We ran r2SCAN meta-GGA on Co4GdB4 (No. 86) and found that its maximum magnetic moment on an individual atom is 6.99 μB, its μ_0M_s is 0.00 T, its absolute spin polarisation at the Fermi level is 0.0 % and its E(lowest non-FM order) − E(FM) is -5 meV per magnetic atom.

We ran r²SCAN+rVV10 on PtCu2Br6 (No. 162) and found that its magnetic moment is 0.00 Bohr magnetons per atom.

We ran r²SCAN+rVV10 on CoO2H (No. 31) and found that its magnetic moment is 0.00 Bohr magnetons per atom.

Measurements on Eu2SiS4 (P21/m) find a volume of 23.94 Å³/atom (diffraction). We ran DFT (PBE) on Eu2SiS4 (No. 70) and found that its V/N is 26.3 Å³ per atom.

We ran r2SCAN meta-GGA on Cd2AuDy2Ge3 (No. 194) (remark: 4f moments left out) and found that its magnetic moment is 0.00 Bohr magnetons per atom.

When CrNiKF6 (No. 216) (element: Cr) is calculated with r²SCAN+U+V (U and V by linear response), the largest magnetic moment on any atom calculated with r2SCAN+U+V is 2.45 μB.

When Au2SmGe2 (No. 11) is calculated with the Hubbard-I limit (on PBEsol, with multiplets scaled to measurement), the unoccupied 4f state energy measured from the Fermi energy is 0.63 eV and the valency of the lanthanide ion within Hubbard-I is 3.

When HfGeS (No. 129) is calculated with DFT (PBE), the G-modulus is 80.3 GPa and the elastic modulus (E) is 198 GPa.

When Mn3As (No. 63) is calculated with r2SCAN meta-GGA, the V/N is 15.3 Å³ per atom.

We ran r²SCAN+rVV10 on Ta3Ti3Se8 (No. 174) and found that its E_form is -1.07 eV per atom.

We ran r2SCAN meta-GGA on AlPbLiF6 (No. 182) and found that its V/N is 13.0 Å³ per atom.

We ran r²SCAN+rVV10 on CsAl(CN2)2 (I4/mcm) and found that its E_form is -0.63 eV per atom.

We ran r2SCAN meta-GGA on AcBiBa2O6 (No. 216) and found that its E_form is -2.23 eV per atom.

When Ga2FeO4 (No. 141) is calculated with r²SCAN+U+rVV10, the V/N is 10.5 Å³ per atom.

When Mn4Rb3F12 (No. 47) is calculated with r2SCAN meta-GGA, the mass per unit volume is 4.12 g/cm³, the ΔE vs. competing phases is 10 meV/atom, the cohesive energy (E_coh) is 4.33 eV per atom and the density of states at the Fermi energy is 0.14 per eV per atom.

We ran r2SCAN meta-GGA on TaHfBiS6 (No. 146) and found that its mass per unit volume is 5.76 g/cm³, its ΔE vs. competing phases is 18 meV/atom and its cohesive energy (E_coh) is 4.93 eV per atom.

When AlCa2Si2 (No. 127) is calculated with r2SCAN meta-GGA, the E_form is -0.46 eV per atom.

When CoTeO4 (No. 14) is calculated with a test of r²SCAN+rVV10's magnetic order (no splitting calculated), the mean AM spin splitting at the HSE06 level is 0.000 eV.

We ran r²SCAN+U on FeNa2O3 (No. 36) and found that its V/N is 13.7 Å³ per atom.

We ran r2SCAN meta-GGA on Pd2KSb2 (No. 139) and found that its E_form is -0.50 eV per atom.

We ran r²SCAN+rVV10 on ReTcTe4 (P-1) and found that its E_form is -0.21 eV per atom.

When K2Sb2Si5O16 (No. 1) is calculated with r2SCAN meta-GGA, the V/N is 10.5 Å³ per atom.

We ran HSE06 hybrid DFT on TiRb3S3Br (No. 173) and found that its calculated band-gap energy is 1.76 eV.

We ran DFT (PBE) on GdAsO4 (No. 63) and found that its magnetic moment is 0.00 Bohr magnetons per atom.